Calculated properties

TiSiC2 in P3m1, no. 156, -1% uniaxial strain along [0001] by DFT (PBEsol) -> unit-cell parameter a 3.250 Å, c 5.006 Å, ρ_calc 3.625 g cm⁻³, ⟨dNN⟩ 1.911 Å, minimum distance from Ti to its nearest neighbors 1.957 Å, maximum distance from Ti to its first-shell neighbors 2.107 Å
GaBP2 in P3m1, no. 156 by DFT (PBEsol) -> unit-cell parameter a 3.487 Å, c 5.907 Å, ρ_calc 3.804 g cm⁻³, ⟨dNN⟩ 2.074 Å, minimum distance from P to its nearest neighbors 1.973 Å, maximum distance from P to its first-shell neighbors 2.333 Å
ScInN2 in P3m1, -3% biaxial strain in the (0001) plane by DFT (PBEsol) -> unit-cell parameter a 3.427 Å, c 5.653 Å, ρ_calc 5.422 g cm⁻³, ⟨dNN⟩ 2.090 Å, minimum distance from Sc to its nearest neighbors 2.074 Å, maximum distance from Sc to its first-shell neighbors 2.084 Å
BSb in F-43m by DFT (PBEsol) -> unit-cell parameter a 5.234 Å, ρ_calc 6.142 g cm⁻³, ⟨dNN⟩ 2.266 Å, avg. distance from Sb to its 4 NNs 2.266 Å
rutile GeO2 by DFT (PBEsol) -> unit-cell parameter a 4.430 Å, c 2.886 Å, ρ_calc 6.135 g cm⁻³, ⟨dNN⟩ 1.885 Å, minimum distance from O to its nearest neighbors 1.885 Å, maximum distance from O to its first-shell neighbors 1.919 Å [measured: a = 4.396 Å (298 K, X-ray powder diffraction), density 6.24 g/cm³ (tetragonal)]
rock-salt LaTe in Fm-3m by DFT (PBEsol) -> unit-cell parameter a 6.390 Å, ρ_calc 6.785 g cm⁻³, ⟨dNN⟩ 3.195 Å, avg. distance from Te to its 6 NNs 3.195 Å [measured: a = 6.435 Å, density 6.68 g/cm³ (cubic, theoretical density)]
GaBAs2 in P-4m2, no. 115, +1.2% biaxial strain in the (001) plane by DFT (r2SCAN) -> unit-cell parameter a 3.705 Å, c 5.322 Å, ρ_calc 5.236 g cm⁻³, ⟨dNN⟩ 2.231 Å, minimum distance from Ga to its nearest neighbors 2.396 Å, maximum distance from Ga to its first-shell neighbors 2.396 Å
wurtzite AlN in P63mc, +0.5% biaxial strain in the (0001) plane by DFT (PBEsol) -> unit-cell parameter a 3.130 Å, c 4.974 Å, ρ_calc 3.225 g cm⁻³, ⟨dNN⟩ 1.898 Å, minimum distance from N to its nearest neighbors 1.898 Å, maximum distance from N to its first-shell neighbors 1.906 Å [measured: unstrained AlN (2H, P63mc): density 3.26 g/cm³; unstrained AlN (wurtzite, P63mc): a = 3.11, c = 4.97 Å]
rock-salt TiN in Fm-3m, no. 225, at 7.5 GPa by DFT (PBEsol) -> unit-cell parameter a 4.171 Å, ρ_calc 5.662 g cm⁻³, ⟨dNN⟩ 2.086 Å, minimum distance from N to its nearest neighbors 2.086 Å, maximum distance from N to its first-shell neighbors 2.086 Å, ΔV/V0 -2.346 % [measured: TiN (Fm-3m) at ambient pressure: a = 4.235 Å (powder X-ray diffraction); TiN (osbornite (halite group), Fm-3m) at ambient pressure: density 5.25 g/cm³]
ordered Sc0.5Al0.5N in P3m1, no. 156 by DFT (PBEsol) -> unit-cell parameter a 3.327 Å, c 5.118 Å, ρ_calc 3.383 g cm⁻³, ⟨dNN⟩ 1.940 Å, minimum distance from Al to its nearest neighbors 1.882 Å, maximum distance from Al to its first-shell neighbors 1.979 Å
AlB2-type MgB2 in P6/mmm by DFT (PBEsol) -> unit-cell parameter a 3.062 Å, c 3.504 Å, ρ_calc 2.681 g cm⁻³, ⟨dNN⟩ 2.008 Å, avg. distance from Mg to its 12 NNs 2.489 Å [measured: a = 3.083, c = 3.521 Å (AlB2 type), density 2.62 g/cm³ (X-ray density)]
CsCl-type MgAg by DFT (PBEsol) -> unit-cell parameter a 3.284 Å, ρ_calc 6.196 g cm⁻³, ⟨dNN⟩ 2.844 Å, minimum distance from Mg to its nearest neighbors 2.844 Å, maximum distance from Mg to its first-shell neighbors 2.844 Å [measured: a = 3.31 Å (CsCl type, 298 K), density 6.042 g/cm³ (single crystal, 298 K)]